DFT results

cubic Ni<sub>2</sub>GeO<sub>4</sub> (Fd-3m); r2SCAN+U; calculated energy gap: 2.82 eV
tetragonal W<sub>3</sub>Te (P4/nmm); r2SCAN; calculated energy gap: 0.00 eV
Sc3Zr3Si2P4S24Cl (P1); HSE06; calculated energy gap: 2.49 eV
SrTcAs2 (Imm2); r2SCAN; calculated energy gap: 0.00 eV
orthorhombic BaVSe<sub>4</sub> (Pna2<sub>1</sub>); r2SCAN; calculated energy gap: 0.54 eV
NaCaSb (F-43m); r2SCANh; calculated energy gap: 2.37 eV
orthorhombic AlVBO<sub>4</sub> (Imma); HSE06; calculated energy gap: 3.00 eV
monoclinic LiNiO<sub>2</sub> (P2<sub>1</sub>/c); r2SCAN+U; calculated energy gap: 0.64 eV; vs measured: LiNiO2 (R-3m): band gap = 0.4 eV (powder)
trigonal CoGaTaS<sub>5</sub> (P3m1); HSE06+D3; calculated energy gap: 0.00 eV
monoclinic Y<sub>3</sub>RuSb<sub>6</sub> (P2<sub>1</sub>/c); r2SCAN+rVV10; calculated energy gap: 0.00 eV
tetragonal Sn<sub>2</sub>GeAs<sub>4</sub> (P-42m); r2SCAN+rVV10; calculated energy gap: 0.48 eV
monoclinic HfV<sub>2</sub>O<sub>5</sub> (P2<sub>1</sub>/c); r2SCAN+U; calculated energy gap: 1.25 eV